DFT results

Compound; Symmetry; Theory; Remark; Formation enthalpy [eV/atom]; measured
delta-NiIn; Pm-3m; LDA; doubtful: it includes the strain energy of another functional's geometry; -0.07; NiIn (P6/mmm): formation enthalpy -0.2454 eV/atom (298.15 K, experimental value quoted from Schmid)
CuSnO2; P4mm; MACE-MPA-0 (machine-learned potential); doubtful: it includes the strain energy of another functional's geometry; -0.95; -
orthorhombic ordered HgTe0.5S0.5; No. 69; PBEsol; -; 0.12; -
monoclinic ordered Ta0.5Nb0.5Bi; No. 7; PBEsol; -; 0.37; -